DFT results

TaNb₂Mo₃ (I4/mmm), I4/mmm ordering, 67% unlike pairs; DFT-r2SCAN; mean atomic volume 17 A^3/atom
TaAs₂BiO₁₀ (Fmm2), P = 8 GPa; DFT-r2SCAN; mean atomic volume 11 A^3/atom
Y2Ru2O7 (Fd-3m), -1% uniaxial strain along [001]; DFT-r2SCAN; mean atomic volume 12 A^3/atom
Ca5Ir3S12 (P-62m), +1.6% uniaxial strain along [1-100]; MACE-MPA-0 (machine-learned potential); mean atomic volume 21 A^3/atom
Mg₆MnAs₂ (P6̄2m), P6̄2m ordering, 42% unlike pairs; DFT-PBEsol (remark: not the ground state); mean atomic volume 20 A^3/atom
V₄Fe₄Co (I4/mmm); DFT-PBEsol (remark: doubtful: it relaxed to a cell whose proportions differ from the given one's by over 8%); mean atomic volume 11 A^3/atom
Ga4Al4Te3SeS4 (P3m1); HSE06+D3; mean atomic volume 26 A^3/atom
KAlSe2 (I4/mcm), -1.2% biaxial strain in the (001) plane; MACE-MPA-0 (machine-learned potential); mean atomic volume 27 A^3/atom
Sn₈GePb₇ (P4̄), P = 1 GPa; MACE-MPA-0 (machine-learned potential); mean atomic volume 37 A^3/atom
La₄SnTeSe₂ (I4/mmm); SevenNet-0 (machine-learned potential); mean atomic volume 32 A^3/atom
Pb₄S₃Te (Amm2); DFT-PBEsol; mean atomic volume 28 A^3/atom
MnGa2PO8 (Cmmm); DFT-PBEsol; mean atomic volume 9 A^3/atom
BaAu₃Ga (I4mm); DFT-r2SCAN; mean atomic volume 24 A^3/atom
LiH₃N₃C₃Se₃Cl (R3m); DFT (LDA); mean atomic volume 17 A^3/atom
alpha-PbO (P4/nmm), -1% uniaxial strain along [100]; r²SCAN+rVV10; mean atomic volume 20 A^3/atom; vs experiment: unstrained PbO (P4/nmm): volume 19.83 Å³/atom (295 K, diffraction)
La₂TaNbO₈ (P1̄); DFT-PBEsol; mean atomic volume 14 A^3/atom
KClF₆ (R3̄m); PET-MAD-S 1.6 (machine-learned potential); mean atomic volume 15 A^3/atom
In₃Au₂Sb₅ (C2/m); PET-MAD-S 1.6 (machine-learned potential); mean atomic volume 26 A^3/atom
Ti2Ni2SiGe (P21/m), at 8 GPa; DFT-r2SCAN; mean atomic volume 13 A^3/atom
CuMnO₂ (P1̄); DFT-PBEsol; mean atomic volume 11 A^3/atom; vs experiment: CuMnO2 (C2/m): volume 11.38 Å³/atom (diffraction)
TaNb₂Al₁₂ (Cm); DFT-PBEsol; mean atomic volume 17 A^3/atom
YGaN₂ (P3̄m1); DFT-r2SCAN; mean atomic volume 12 A^3/atom
HgZnTe2 (P3m1); Stillinger-Weber (force field); mean atomic volume 31 A^3/atom
HfGeSi₄N₈ (Pm); DFT-PBEsol; mean atomic volume 12 A^3/atom
Zn₂CdS₃ (Cmc2₁); DFT-r2SCAN; mean atomic volume 21 A^3/atom
Co₄Ga₃Pb (P4/mmm); DFT-r2SCAN (remark: doubtful); mean atomic volume 13 A^3/atom
MoCu₅ (P6̄2m); DFT-r2SCAN; mean atomic volume 12 A^3/atom
TaHf₂P₃ (Immm), P = 3 GPa; DFT-r2SCAN; mean atomic volume 17 A^3/atom
Pb₂Ge₃C (Cm), P = 4 GPa; PET-OMAD-S (machine-learned potential); mean atomic volume 22 A^3/atom
Sc₂In₃BN₆ (P3m1); DFT-HSE06; mean atomic volume 11 A^3/atom
InAl₃P₃As (Pmm2); DFT (LDA); mean atomic volume 22 A^3/atom
Hf₅CoZn₄ (P4/mmm); DFT (LDA); mean atomic volume 16 A^3/atom